First-principles data

When Ge1 O6 Si2 (C222) (-0.75% biaxial strain in the (001) plane) is calculated with LDA, the computed band gap is 5.2 eV. We ran HSE06@PBE on Br1 Cd1 S2 Sb1 (C2/m) (+3% uniaxial strain along [100]) and found that its computed band gap is 2.3 eV. When an ultrathin sheet of Mo2 S1 Se3 is calculated with optB86b-vdW, the computed band gap is 1.5 eV. When GaBPAs (P3m1) (-0.8% biaxial strain in the (0001) plane) is calculated with r²SCAN, the computed band gap is 0.0 eV. We ran GW (G0W0@PBE) on Al6 As1 P5 (P3m1) and found that its computed band gap is 2.0 eV. We ran PBE+D3 on MgS (P63mc) (+2.4% biaxial strain in the (0001) plane) and found that its computed band gap is 3.1 eV. We ran HSE06@PBE on Ag5 I2 P1 S4 (Amm2) (+2% biaxial strain in the (001) plane) and found that its computed band gap is 1.9 eV. We ran HSEsol on cubic perovskite PbHfO3 and found that its computed band gap is 3.4 eV. Measurements on PbHfO3 (perovskite, Pbam) find a band gap of 3.4 eV (optical measurement). When Mg1 Zr1 (P-6m2) is calculated with r²SCAN, the computed band gap is 0.0 eV. When In1 O3 V1 (R3c) (-1.2% uniaxial strain along [0001]) is calculated with LAK, the computed band gap is 0.0 eV. When β-Ag2Te (P21/c) is calculated with HSEsol, the computed band gap is 0.0 eV. In experiments on it, the band gap is 0.06 eV. When rock-salt RbBr (Fm-3m) (-3% uniaxial strain along [001], other dimensions held) is calculated with HSE06@PBE, the computed band gap is 5.5 eV. Experiment gives unstrained RbBr (Fm-3m) a band gap of 7.7 eV (single crystal). We ran LDA on Al1 Ga2 S6 Sc1 (R3) and found that its computed band gap is 1.3 eV. We ran WC on Ag1 Br6 In1 Rb2 (Fm-3m) (on the lattice of Cs2AgInBr6) and found that its computed band gap is 0.0 eV. When Al2 C1 S1 (R3m) (-0.5% uniaxial strain along [1-100]) is calculated with GGA-PBE, the computed band gap is 0.9 eV. When rock-salt SiC (Fm-3m) (+3.6% uniaxial strain along [111]) is calculated with r²SCAN, the computed band gap is 0.0 eV. Experimentally, unstrained SiC (6H) has a band gap of 3.0 eV (approximate value). We ran GGA-PBE on HfSnS4 (P-3m1) (-1% uniaxial strain along [11-20]) and found that its computed band gap is 0.9 eV. We ran r²SCAN on Pd2GeSi (Pmn21) (-0.75% biaxial strain in the (001) plane) and found that its computed band gap is 0.0 eV. When Cu2 S2 Se2 W1 (Fmm2) (+1.6% uniaxial strain along [010]) is calculated with LDA, the computed band gap is 1.1 eV. When Ge4 S1 Se4 Sn1 (C2/m) (+1.5% biaxial strain in the (001) plane) is calculated with r2SCANh, the computed band gap is 0.0 eV. We ran HSE03 on Al1 C2 Cu1 O6 (R-3) and found that its computed band gap is 3.1 eV. We ran GGA-PBEsol on Ge1 Hf1 O3 (I4/m) (at 0.5 GPa) and found that its computed band gap is 2.0 eV. When Cd5Se4Te (I-4m2) (on the lattice of Hg5Se4Te) is calculated with PBEsol+D3(BJ), the computed band gap is 0.4 eV. Experiment gives CdSe0.8Te0.2 (alloy, P63mc) a band gap of 1.56 eV (film, optical absorption). When SnSe (P42/mmc) (on the lattice of PtSe) is calculated with r2SCAN+rVV10, the computed band gap is 0.0 eV. In experiments on unstrained SnSe (orthorhombic distorted rock salt), the band gap is 0.9 eV (300 K, indirect). When Ge2 Sb2 Se2 Te3 (Cm) (+3% biaxial strain in the (001) plane) is calculated with LDA (remark: doubtful), the computed band gap is 0.0 eV. We ran GGA-PBEsol on Br1 Cl1 Cu2 (P3m1) and found that its computed band gap is 0.5 eV. When Al1 Ga1 N5 Sc3 (R3m) is calculated with GGA-PBE, the computed band gap is 0.8 eV. When Bi1 Li1 O6 Zr2 (P4/mmm) is calculated with HSE03, the computed band gap is 2.8 eV. When Pt1 S4 Sn1 (C2/m) is calculated with rev-vdW-DF2, the computed band gap is 0.9 eV. When In2AlAs3 (I-4m2) is calculated with HSE, the computed band gap is 1.1 eV. When F12 Li2 Ti1 W1 (R-3m) is calculated with PBE+D3(BJ), the computed band gap is 2.6 eV. We ran GGA-PBEsol on a sheet of MoTe2 (+1.6% biaxial strain in its plane) and found that its computed band gap is 0.0 eV.